{"formula": "ZnBa₃N₂O", "sg": "P4/mmm", "xc": "LDA", "cell volume per atom [Å^3/atom]": 20.9}
{"formula": "Zn₂BaO₃", "sg": "Immm", "xc": "HSE06", "cell volume per atom [Å^3/atom]": 13.4}
{"formula": "full-Heusler GaCo₂Ti", "case": "biaxially strained by +4.5% in the (001) plane", "xc": "r²SCAN", "cell volume per atom [Å^3/atom]": 12.7, "measured": "unstrained GaCo2Ti (Fm-3m): volume 12.47 Å³/atom (diffraction)"}
{"formula": "Al₃Mo₂Mn", "sg": "Cmmm", "xc": "r²SCAN", "remark": "not the ground state", "cell volume per atom [Å^3/atom]": 14.7}
{"formula": "HfTaS₃Se", "sg": "P3m1", "xc": "vdW-DF-cx", "cell volume per atom [Å^3/atom]": 20.8}
{"formula": "wurtzite InP", "sg": "P63mc", "case": "+0.75% uniaxial strain along [1-100]", "xc": "WC", "cell volume per atom [Å^3/atom]": 25.4, "measured": "unstrained InP (F-43m): volume 25.27 Å³/atom (diffraction)"}
{"formula": "ScCrCu₂O₄", "sg": "C2/m", "xc": "r²SCAN", "cell volume per atom [Å^3/atom]": 11.8}
{"formula": "Cd2Hg3S5", "sg": "R3m", "xc": "HISS", "cell volume per atom [Å^3/atom]": 25.3}
{"formula": "CoBaSO", "sg": "P2₁/m", "xc": "PET-OMat-S (machine-learned potential)", "cell volume per atom [Å^3/atom]": 20.2}
{"formula": "Rb₂SeCl₄IBr", "sg": "I4mm", "case": "biaxially strained by -1.2% in the (110) plane", "xc": "PBEsol+D3(BJ)", "cell volume per atom [Å^3/atom]": 27.9}
{"formula": "NbHf₃CN₃", "sg": "Pm3̄m", "xc": "OFR2", "cell volume per atom [Å^3/atom]": 11.4}
{"formula": "Ca₂P₂O₇", "sg": "C2/m", "xc": "r2SCAN+D3(BJ)", "cell volume per atom [Å^3/atom]": 12.9, "measured": "Ca2P2O7 (P41): volume 12.27 Å³/atom (diffraction)"}